Simulation summary

ZnCd3Te4 [Pmm2, no. 25] / HSE06 hybrid DFT / unit-cell parameter a 4.556 Å / length of lattice vector b 9.134 Å / c 6.469 Å / density ρ 5.631 g/cm3 / mean nearest-neighbor separation 2.754 Å / average distance from Cd to its 4 nearest neighbors 2.834 Å
tetragonal zircon VBiO4, (001)-plane biaxial strain: +0.75% / HSE06 hybrid DFT / unit-cell parameter a 7.366 Å / c 6.381 Å / density ρ 6.215 g/cm3 / mean nearest-neighbor separation 1.822 Å / shortest bond length from V to its first coordination sphere 1.702 Å / distance from V to its farthest first-shell neighbor 1.702 Å [experiment: unstrained VBiO4 (I41/amd): a = 7.307, c = 6.466 Å; unstrained VBiO4 (dreyerite, I41/amd): density = 6.25 g/cm³ (X-ray)]
TaZrScO6 [P4_2nm, no. 102], (001)-plane biaxial strain: +2.4% / HSE06 hybrid DFT / unit-cell parameter a 4.907 Å / c 9.372 Å / density ρ 6.081 g/cm3 / mean nearest-neighbor separation 2.021 Å / shortest bond length from Zr to its first coordination sphere 2.086 Å / distance from Zr to its farthest first-shell neighbor 2.143 Å
HfZrSnS6 [Cm] / r²SCAN+D3(BJ) / unit-cell parameter a 19.11 Å / length of lattice vector b 3.646 Å / c 5.910 Å / density ρ 4.684 g/cm3 / mean nearest-neighbor separation 2.529 Å / interaxial angle β in the conventional cell 90.78 °
Ag3Pd [Pm-3m, no. 221] / r2SCAN meta-GGA / unit-cell parameter a 4.049 Å / density ρ 10.76 g/cm3 / mean nearest-neighbor separation 2.863 Å
YbOCl [R-3m, no. 166], pressure: 2 GPa / r²SCAN+D3(BJ) / unit-cell parameter a 3.697 Å / c 26.66 Å / density ρ 7.090 g/cm3 / mean nearest-neighbor separation 2.383 Å / shortest bond length from Cl to its first coordination sphere 2.726 Å / distance from Cl to its farthest first-shell neighbor 2.726 Å [experiment: YbOCl (R-3m) at ambient pressure: a = 3.723, c = 27.78 Å (powder X-ray diffraction)]
SnSrBa2O [P4/mmm, no. 123] / r2SCAN meta-GGA / unit-cell parameter a 5.430 Å / c 5.258 Å / density ρ 5.324 g/cm3 / mean nearest-neighbor separation 2.893 Å
3R-MoS2 [R3m, no. 160], +1% axial strain in the [1-100] direction / HSE06+D3 / unit-cell parameter a 3.157 Å / c 18.60 Å / density ρ 4.996 g/cm3 / mean nearest-neighbor separation 2.381 Å / shortest bond length from Mo to its first coordination sphere 2.381 Å / distance from Mo to its farthest first-shell neighbor 2.390 Å [experiment: unstrained MoS2 (3R, R3m): a = 3.164, c = 18.364 Å (natural 2H+3R mixed-polytype sample, X-ray diffraction), density = 5.0098 g/cm³ (single crystal)]
Zr4Al [I4/m] / r2SCAN meta-GGA / unit-cell parameter a 7.086 Å / c 4.317 Å / density ρ 6.004 g/cm3 / mean nearest-neighbor separation 3.031 Å
C49 HfGe2, (010)-plane biaxial strain: -1.5% / r2SCAN meta-GGA / unit-cell parameter a 3.727 Å / length of lattice vector b 15.23 Å / c 3.698 Å / density ρ 10.24 g/cm3 / mean nearest-neighbor separation 2.639 Å / shortest bond length from Ge to its first coordination sphere 2.564 Å [experiment: HfGe2 (Cmcm): a = 3.815, b = 15.004, c = 3.78 Å (diffraction, on the paper's own axes)]
BiO2 [C2/c], +3% uniaxial strain along [001] / r2SCAN meta-GGA / unit-cell parameter a 12.40 Å / length of lattice vector b 5.093 Å / c 5.777 Å / density ρ 9.108 g/cm3 / mean nearest-neighbor separation 2.110 Å / shortest bond length from O to its first coordination sphere 2.091 Å [experiment: BiO2 (C2/c): a = 12.367, b = 5.118, c = 5.567 Å (powder diffraction, on the paper's own axes)]
Sc2As [P4/nmm] / r2SCAN meta-GGA / unit-cell parameter a 3.988 Å / c 7.473 Å / density ρ 4.607 g/cm3 / mean nearest-neighbor separation 2.777 Å
AlGaNP [R3m, no. 160], pressure: 4 GPa / r2SCAN meta-GGA / unit-cell parameter a 3.475 Å / c 17.22 Å / density ρ 3.919 g/cm3 / mean nearest-neighbor separation 2.015 Å / shortest bond length from N to its first coordination sphere 1.865 Å / distance from N to its farthest first-shell neighbor 2.089 Å
Bi2CoO6 [P-31m, no. 162], +0.8% axial strain in the [0001] direction / r2SCAN meta-GGA / unit-cell parameter a 5.444 Å / density ρ 8.380 g/cm3
Sb4SSeTe4 [Cm] / r²SCAN+D3(BJ) / unit-cell parameter a 20.17 Å / length of lattice vector b 4.175 Å / c 7.235 Å / density ρ 6.088 g/cm3 / mean nearest-neighbor separation 2.871 Å / interaxial angle β in the conventional cell 97.05 °
berndtite (SnS2) [P-3m1, no. 164], +1.6% axial strain in the [11-20] direction / r²SCAN+D3(BJ) / unit-cell parameter a 3.662 Å / c 5.916 Å / density ρ 4.375 g/cm3 / mean nearest-neighbor separation 2.559 Å / shortest bond length from S to its first coordination sphere 2.559 Å / distance from S to its farthest first-shell neighbor 2.583 Å [experiment: unstrained SnS2 (CdI2 type, P-3m1): a = 3.639, c = 5.884 Å; unstrained SnS2 (hexagonal, P-3m1): density = 4.5 g/cm³]
Al3Ti [P4/mmm, no. 123] / r2SCAN meta-GGA / unit-cell parameter a 2.782 Å / c 8.341 Å / density ρ 3.313 g/cm3 / mean nearest-neighbor separation 2.782 Å [experiment: Al3Ti (I4/mmm): density = 3.4 g/cm³]
Ba [Im-3m, no. 229] / r2SCAN meta-GGA / unit-cell parameter a 5.069 Å / density ρ 3.501 g/cm3 / mean nearest-neighbor separation 4.390 Å / shortest bond length from Ba to its first coordination sphere 4.390 Å / distance from Ba to its farthest first-shell neighbor 4.390 Å [experiment: a = 5.015 Å (bcc), density = 3594 kg/m³ (293 K)]
Sn2As2Te5 [P-3m1, no. 164], (0001)-plane biaxial strain: -1% / r²SCAN+rVV10 / unit-cell parameter a 4.185 Å / c 17.49 Å / density ρ 6.417 g/cm3 / mean nearest-neighbor separation 2.964 Å / shortest bond length from Te to its first coordination sphere 2.832 Å / distance from Te to its farthest first-shell neighbor 3.120 Å
Li3ClI2 [Imm2, no. 44], (001)-plane biaxial strain: -0.75% / r2SCAN meta-GGA / unit-cell parameter a 4.308 Å / length of lattice vector b 12.97 Å / c 6.057 Å / density ρ 3.043 g/cm3 / mean nearest-neighbor separation 2.512 Å / shortest bond length from Li to its first coordination sphere 2.373 Å
MoTiSi3C5 [P3m1, no. 156], (0001)-plane biaxial strain: +2% / r2SCAN meta-GGA / unit-cell parameter a 3.197 Å / c 13.28 Å / density ρ 4.072 g/cm3 / mean nearest-neighbor separation 1.932 Å / shortest bond length from C to its first coordination sphere 1.888 Å / distance from C to its farthest first-shell neighbor 2.112 Å
GaIn3P2Sb2 [Cm, no. 8], pressure: 2 GPa / r2SCAN meta-GGA / unit-cell parameter a 14.23 Å / length of lattice vector b 4.262 Å / c 7.427 Å / density ρ 5.393 g/cm3 / mean nearest-neighbor separation 2.535 Å / shortest bond length from In to its first coordination sphere 2.506 Å
KMgCuSe2 [P2/c] / r2SCAN meta-GGA / unit-cell parameter a 7.437 Å / length of lattice vector b 5.602 Å / c 6.637 Å / density ρ 3.585 g/cm3 / mean nearest-neighbor separation 2.552 Å / interaxial angle β in the conventional cell 107.4 °
wurtzite BeO [P6_3mc, no. 186], +2% axial strain in the [1-100] direction / r2SCAN meta-GGA / unit-cell parameter a 2.728 Å / c 4.358 Å / density ρ 2.994 g/cm3 / mean nearest-neighbor separation 1.648 Å / shortest bond length from Be to its first coordination sphere 1.648 Å / distance from Be to its farthest first-shell neighbor 1.662 Å [experiment: unstrained BeO (P63mc): density = 3.025 g/cm³ (given as relative density); unstrained BeO (hP4, P63mc): a = 2.7 Å]